First-principles data

c-trizirconium tetranitride (I-43d), F_N, 1-in-16 replacement
functional: r²SCAN
theoretical max. energy gap near E_F: 1.235 eV
theoretical highest occupied to lowest unoccupied eigenvalue gap: 0.000 eV
experiment: undoped Zr3N4 (cubic Th3P4 type, I-43d): band gap = 1.6 eV (direct; spectroscopy combined with theory, soft X-ray spectroscopy)

dicesium manganese tetrachloride (C2/m)
functional: HSEsol
theoretical max. energy gap near E_F: 5.285 eV
theoretical highest occupied to lowest unoccupied eigenvalue gap: 5.285 eV
max. atomic spin moment m_s: 4.507 μ_B
experiment: Cs2MnCl4 (α (low-temperature, K2NiF4 type), I4/mmm): ordered moment = 4.9 μB (for Mn, 4.2 K, neutron diffraction)

Al3AsInP3 (C2), V_In^{×}, calculated in a cell of 48 atoms
functional: HSE
theoretical max. energy gap near E_F: 0.657 eV
theoretical highest occupied to lowest unoccupied eigenvalue gap: 0.000 eV

BaBi2Mg2 (I4/mmm), V_Bi^{×}, calculated in a cell of 45 atoms
functional: rev-vdW-DF2
theoretical max. energy gap near E_F: 0.336 eV
theoretical highest occupied to lowest unoccupied eigenvalue gap: 0.000 eV

RbIO3 (Pmn21), P substituting for O (2-fold site), 1 in 24
functional: HSE
theoretical max. energy gap near E_F: 1.646 eV
theoretical highest occupied to lowest unoccupied eigenvalue gap: 1.579 eV
total magnetic moment per cell: 1 μ_B
max. atomic spin moment m_s: 0.495 μ_B
experiment: undoped RbIO3 (R3m): optical gap = 4.0 eV (at an unstated temperature)

BiI6Na2Tl (R3)
functional: HSE
theoretical max. energy gap near E_F: 2.833 eV
theoretical highest occupied to lowest unoccupied eigenvalue gap: 2.833 eV

H6IrNaPb (F-43m), Mn_Ir, 1-in-4 replacement
functional: r²SCAN
theoretical max. energy gap near E_F: 1.573 eV
theoretical highest occupied to lowest unoccupied eigenvalue gap: 0.000 eV

AsB4PSb2 (I-42m), Sb_As^{×}, calculated in a cell of 32 atoms
functional: r²SCANh
theoretical max. energy gap near E_F: 1.334 eV
theoretical highest occupied to lowest unoccupied eigenvalue gap: 1.334 eV

AsCrSe (P213)
functional: r²SCAN+rVV10
theoretical max. energy gap near E_F: 1.166 eV
theoretical highest occupied to lowest unoccupied eigenvalue gap: 1.166 eV

Ge3N8SiSn2 (R3m)
functional: HISS
theoretical max. energy gap near E_F: 3.471 eV
theoretical highest occupied to lowest unoccupied eigenvalue gap: 3.471 eV

AgCl6CrRb2 (Fm-3m)
functional: DD-r²SCANH
theoretical max. energy gap near E_F: 3.863 eV
theoretical highest occupied to lowest unoccupied eigenvalue gap: 3.863 eV
max. atomic spin moment m_s: 3.029 μ_B

HfO10V2W (P4), Nb_V, 1-in-4 replacement
functional: GLLB-SC
theoretical max. energy gap near E_F: 2.579 eV
theoretical highest occupied to lowest unoccupied eigenvalue gap: 2.579 eV